{"compound": "Al4P3As", "space_group": "P-4m2", "method": "mBJ", "calculated lowest direct band-gap energy E_dir [eV]": 2.302}
{"compound": "CdI2-type I2Mg", "system": "(0001) plane strained biaxially by +2%", "method": "DFT (LDA)", "calculated lowest direct band-gap energy E_dir [eV]": 3.457}
{"compound": "tetragonal O6PbSc2Zr", "space_group": "P4/mmm, No. 123", "method": "PBE0", "calculated lowest direct band-gap energy E_dir [eV]": 2.706}
{"compound": "CuAu-ordered Ga0.5Al0.5N", "system": "(001) plane strained biaxially by +2%", "method": "HSE06@PBE", "calculated lowest direct band-gap energy E_dir [eV]": 3.835}
{"compound": "Hf2P3I3", "space_group": "Pm", "system": "+2% biaxial strain in the (001) plane", "method": "optB88-vdW", "calculated lowest direct band-gap energy E_dir [eV]": 0.386}
{"compound": "cubic O6PbSnSrZr", "space_group": "F-43m, No. 216", "method": "HSE06@PBE", "calculated lowest direct band-gap energy E_dir [eV]": 4.783}
{"compound": "GeMgO3 ilmenite", "measured": "GeMgO3 (Pbca): optical gap = 5.68 eV (polycrystal, 295 K, diffuse reflectance)", "method": "GW (G0W0 from PBEsol)", "calculated lowest direct band-gap energy E_dir [eV]": 6.375}
{"compound": "ordered InSe0.5S0.5", "system": "nanosheet, both in-plane lattice constants changed by +2.4%", "method": "DFT (r2SCAN)", "calculated lowest direct band-gap energy E_dir [eV]": 1.719}
{"compound": "Sn3Ge3N8", "space_group": "C2", "method": "PBE+D3(BJ)", "calculated lowest direct band-gap energy E_dir [eV]": 0.662}
{"compound": "GeS", "space_group": "Cmcm", "measured": "GeS (Pnma): smallest direct gap = 1.59 eV (single crystal, 295 K, photoreflectance)", "method": "HSE06@PBE", "remark": "doubtful", "calculated lowest direct band-gap energy E_dir [eV]": 1.459}
{"compound": "monoclinic ordered W0.25Mo0.75O3", "space_group": "Pm, No. 6", "system": "uniaxially strained by +2% along [100]", "method": "DFT (r2SCAN)", "calculated lowest direct band-gap energy E_dir [eV]": 2.916}
{"compound": "rhombohedral Li2NbO6Sb", "space_group": "R-3, No. 148", "method": "DFT (PBE)", "calculated lowest direct band-gap energy E_dir [eV]": 3.331}
{"compound": "NbBr5", "space_group": "I4/m", "method": "r2SCAN+D3(BJ)", "calculated lowest direct band-gap energy E_dir [eV]": 1.361}
{"compound": "rhombohedral O3Y2", "space_group": "R-3c, No. 167", "system": "(11-20) plane strained biaxially by -2.4%", "measured": "unstrained O3Y2 (cubic, Ia-3): band gap = 5.6 eV", "method": "DFT (LDA)", "calculated lowest direct band-gap energy E_dir [eV]": 4.342}
{"compound": "ferroelectric orthorhombic O2Zr", "system": "uniaxially strained by +1.5% along [010]", "measured": "unstrained O2Zr (monoclinic, P21/c): smallest direct gap = 5.3 eV (electron energy loss spectroscopy)", "method": "HSE06@PBE", "calculated lowest direct band-gap energy E_dir [eV]": 6.036}
{"compound": "BaSrTiPbO6", "space_group": "Pmm2", "method": "HSEsol", "calculated lowest direct band-gap energy E_dir [eV]": 3.153}
{"compound": "tetragonal ordered AlAs0.5Sb0.5", "space_group": "P-4m2, No. 115", "system": "uniaxially strained by +2% along [110]", "method": "hybrid DFT (HSE06)", "calculated lowest direct band-gap energy E_dir [eV]": 1.363}
{"compound": "orthorhombic AuCsCuI3", "space_group": "Ama2, No. 40", "method": "HSE06+D3(BJ)", "calculated lowest direct band-gap energy E_dir [eV]": 2.208}
{"compound": "BiGaO3", "space_group": "C2/m", "method": "DFT (r2SCAN)", "calculated lowest direct band-gap energy E_dir [eV]": 2.385}
{"compound": "WZ AlAs", "measured": "AlAs (cubic, F-43m): smallest direct gap = 2.95 eV", "method": "hybrid DFT (HSE06)", "calculated lowest direct band-gap energy E_dir [eV]": 2.518}
{"compound": "tetragonal CaHfO2S", "space_group": "P4/mmm, No. 123", "system": "at p = 9 GPa", "method": "GW (G0W0 from PBE)", "calculated lowest direct band-gap energy E_dir [eV]": 4.194}
{"compound": "Mo2S2TeSe", "space_group": "P3m1", "system": "-0.5% uniaxial strain along [11-20]", "method": "rev-vdW-DF2", "calculated lowest direct band-gap energy E_dir [eV]": 0.928}
{"compound": "tetragonal Ce2HfO6", "space_group": "I4/mmm, No. 139", "method": "DFT (PBEsol)", "calculated lowest direct band-gap energy E_dir [eV]": 2.055}
{"compound": "monoclinic CdO6Sr2Te", "space_group": "C2/m, No. 12", "system": "lattice parameters set to Sr2MgTeO6 values", "measured": "unstrained CdO6Sr2Te (P21/c): band gap = 3.8 eV (powder, diffuse reflectance)", "method": "DFT (PBEsol)", "calculated lowest direct band-gap energy E_dir [eV]": 2.312}
{"compound": "rhombohedral O3SeSn2", "space_group": "R-3m, No. 166", "method": "DFT (PBEsol)", "calculated lowest direct band-gap energy E_dir [eV]": 1.636}
{"compound": "In2O3", "space_group": "P3121", "system": "-0.5% biaxial strain in the (11-20) plane", "measured": "unstrained In2O3 (Ia-3): band gap = 2.7 eV", "method": "PBE0@PBE", "calculated lowest direct band-gap energy E_dir [eV]": 2.193}
{"compound": "CaMgFeH6", "space_group": "F-43m", "system": "+0.75% biaxial strain in the (110) plane", "method": "GW (G0W0 from PBE)", "calculated lowest direct band-gap energy E_dir [eV]": 2.625}
{"compound": "AgBP2S6", "system": "nanosheet", "method": "PBEsol+D3", "remark": "doubtful: it relaxed to a cell whose proportions differ from the given one's by over 8%", "calculated lowest direct band-gap energy E_dir [eV]": 1.197}
{"compound": "MgZn2O3", "space_group": "P3m1", "measured": "MgZn2O3 (alloy, P63mc): band gap = 3.99 eV (film, optical transmission)", "method": "DFT (PBE)", "calculated lowest direct band-gap energy E_dir [eV]": 1.228}
{"compound": "rutile FeF2", "space_group": "P42/mnm", "method": "DFT (r2SCAN)", "calculated lowest direct band-gap energy E_dir [eV]": 1.224}
{"compound": "w-BN", "measured": "BN (hexagonal layered, P63/mmc): smallest direct gap = 6.36 eV (film, 300 K, photocurrent excitation spectroscopy)", "method": "DFT (PBE)", "calculated lowest direct band-gap energy E_dir [eV]": 8.321}
{"compound": "orthorhombic ordered Mg0.5Zn0.5O", "space_group": "Cmmm, No. 65", "measured": "Mg0.5Zn0.5O (alloy, P63mc): band gap = 4.5 eV (film)", "method": "LDA (VWN)", "calculated lowest direct band-gap energy E_dir [eV]": 1.932}